Q: What does hybrid DFT (HSE06) give for Mg4CrS5 [Cc] (temperature: 300) (remark: without scattering by spins)?
A: The lattice thermal conductivity in its best direction at 300 K by the Boltzmann equation in HSE06 is 6.57 W/(m K), the mean lattice thermal conductivity with one isotope of each element at 300 K by the Boltzmann equation in HSE06 is 5.73 W/(m K), the lattice thermal conductivity along a at 300 K by the Boltzmann equation in HSE06 is 6.04 W/(m K), the lattice thermal conductivity along b at 300 K by the Boltzmann equation in HSE06 is 5.46 W/(m K) and the lattice thermal conductivity along c at 300 K by the Boltzmann equation in HSE06 is 5.00 W/(m K).

Task: estimate the r²SCAN+U result for tetragonal La₃MnON₄ [No. 140].
Answer: net moment 0.00 μB per atom

Q: What does r²SCAN+rVV10 give for cubic Ag₃Sn [No. 221]?
A: The computed band gap is 0.00 eV.
In experiments on Ag3Sn (Pmmn), the band gap is 0 eV (a metal, no gap).

Task: estimate the DFT (r2SCAN) result for Zr4RhN2 [I4/mmm].
Answer: energy of formation -1.34 eV per atom

Task: estimate the PBE0 result for tetragonal SrAcGaTiO₆ [No. 129] (remark: without LO-TO splitting).
Answer: top optical phonon 814 cm⁻¹

Task: estimate the hybrid DFT (HSE06) result for rhombohedral Al₄O₃(AsO₄)₂ [No. 155].
Answer: computed band gap 4.49 eV

Task: estimate the r²SCAN+rVV10 result for K2Sn2O3 [C2/m].
Answer: energy of formation -1.63 eV per atom

Task: estimate the the Bethe-Salpeter equation (on r²SCAN's bands) result for triclinic C₂H₆B₂F₂ [No. 2] (gap: G0W0).
Answer: binding energy of the lowest singlet exciton by the Bethe-Salpeter equation 3.386 eV, height of the first bright exciton above the lowest singlet 3324 meV, separation of the lowest singlet from the first that isn't dark 0.000 meV and height of the lowest singlet exciton above the lowest triplet 1029.3 meV

Q: What does r²SCAN+rVV10 give for rhombohedral YAl₃(BO₃)₃(OH)₃ [No. 146]?
A: The energy above competing phases is 24 meV/atom.

Task: estimate the r²SCAN+rVV10 result for monoclinic InSi₂P [No. 4].
Answer: bulk modulus 80 GPa

Q: What does DFT (r2SCAN) give for monoclinic Sn₄SbPTe₄ [No. 12]?
A: The volume is 30.1 Å³ per atom.

Q: What does r²SCAN with the gap of HSE06, with independent particles give for rhombohedral BiScCl₆ [No. 146]?
A: The film's extinction coefficient k at 193 nm is 1.17 and the film's refractive index n at 193 nm is 2.18.

Q: What does hybrid DFT (HSE06) give for orthorhombic CsPrGaPS₂ [No. 63] (remark: 4f levels left out)?
A: The computed least direct gap is 2.10 eV.

Q: What does DD-r²SCANH with spin-orbit coupling give for monoclinic TlI₂ [No. 14]?
A: The computed band gap is 1.86 eV.

Q: What does DFT (r2SCAN) give for orthorhombic WRh₂ [No. 63]?
A: The density is 15.11 g/cm³, the energy above competing phases is 49 meV/atom, the cohesive energy is 6.50 eV/atom and the states at Fermi level is 0.76 per eV per atom.

Q: What does DFT (r2SCAN) give for cubic V₃Ni₂SiO [No. 227]?
A: The density is 6.80 g/cm³, the energy above competing phases is -32 meV/atom, the cohesive energy is 5.42 eV/atom and the states at Fermi level is 0.56 per eV per atom.

Q: What does vdW-DF3-opt2 give for trigonal Ga₄Si₂As₂TeSe₃ [No. 156]?
A: The density is 4.71 g/cm³ and the energy above competing phases is 39 meV/atom.

Task: estimate the r²SCAN with independent particles and HSE06's gap, at long wavelengths result for monoclinic Cu₄Mg₂HfTiO₈ [No. 5].
Answer: long-wave birefringence by independent particles 0.126 and long-wave refractive index by independent particles 2.24

Q: What does DFT (r2SCAN) give for hexagonal Sc₃InN₂ [No. 194]?
A: The energy of formation is -1.64 eV per atom.

Task: estimate the r²SCAN+rVV10 result for the (110) surface of cubic MgCd₃Te₄ [No. 215].
Answer: surface energy 0.40 J/m²

Q: What does DFT (r2SCAN) give for triclinic LaGaGeO₅ [No. 2]?
A: The bulk modulus is 139 GPa.

Q: What does r²SCAN0 give for Ge3SiO8 [Cmmm]?
A: The computed band gap is 6.15 eV.

Task: estimate the DFT (r2SCAN) result for trigonal CsCd₂AlTe₄ [No. 152].
Answer: density 5.06 g/cm³ and cohesive energy 2.67 eV/atom

Task: estimate the DFT (r2SCAN) result for trigonal MgHf₄TiCo₅Sb₅Te [No. 156].
Answer: net moment 0.00 μB per atom

Task: estimate the DFT (r2SCAN) result for monoclinic TaPdPt₂ [No. 11].
Answer: net moment 0.00 μB per atom

Task: estimate the r²SCAN+rVV10 result for orthorhombic CsGe₂Cl₅ [No. 31].
Answer: volume 30.4 Å³ per atom

Task: estimate the hybrid DFT (HSE06) result for monoclinic KAgTa₂Si₄O₁₄ [No. 4].
Answer: computed least direct gap 5.47 eV and computed band gap with spin-orbit coupling 5.45 eV

Q: What does DFT (r2SCAN) give for MnFeGe [I4mm]?
A: The density is 7.74 g/cm³, the cohesive energy is 3.95 eV/atom and the states at Fermi level is 0.622 per eV per atom.

Task: estimate the anisotropic Eliashberg theory in r²SCAN result for LiMo4N5 [R3m].
Answer: superconducting temperature by anisotropic Eliashberg theory in r2SCAN 30.6 K

Q: What does DFT (r2SCAN) give for c-Hf₃N₄?
A: The volume is 10.7 Å³ per atom.
When Hf3N4 (I-43d) is measured, the volume is 10.75 Å³/atom (diffraction).

Task: estimate the DFT (r2SCAN) result for cubic Hf₆Tl₂O [No. 225].
Answer: bulk modulus 129 GPa

Task: estimate the a fit to the RPA's screening (on r²SCAN's bands) result for monoclinic Zn₄Sn₃O₁₀ [No. 12].
Answer: inverse range of the screening 1.39 Å⁻¹